{"compound": "orthorhombic WO3", "space_group": "No. 60", "method": "MACE-MPA-0 (machine-learned potential)", "volume [Å³ per atom]": 14, "observed": "WO3 (P21/c): volume = 13.24 Å³/atom (diffraction)"}
{"compound": "Sr2Cu2O5", "space_group": "No. 55", "system": "under uniaxial strain of +2.4% in the [100] direction", "method": "r2SCAN", "volume [Å³ per atom]": 12}
{"compound": "SrMgIn2Ga2", "space_group": "No. 164", "method": "r2SCAN", "volume [Å³ per atom]": 24}
{"compound": "Ag4Cu3Al", "space_group": "No. 139", "system": "under uniaxial strain of +1.2% in the [001] direction", "method": "SevenNet-0 (machine-learned potential)", "volume [Å³ per atom]": 15}
{"compound": "KAgCl3", "space_group": "No. 167", "system": "initial symmetry R-3c", "method": "vdW-DF-C09", "volume [Å³ per atom]": 25}
{"compound": "Cs2AgRhCl6", "space_group": "Fm-3m", "method": "PET-OMat-S (machine-learned potential)", "volume [Å³ per atom]": 27}
{"compound": "HfTiPt3Ni3", "space_group": "No. 69", "system": "pressurized to 3 GPa", "method": "r2SCAN", "volume [Å³ per atom]": 14}
{"compound": "Nb3Mo3PbGe", "space_group": "R3", "method": "HISS", "volume [Å³ per atom]": 17}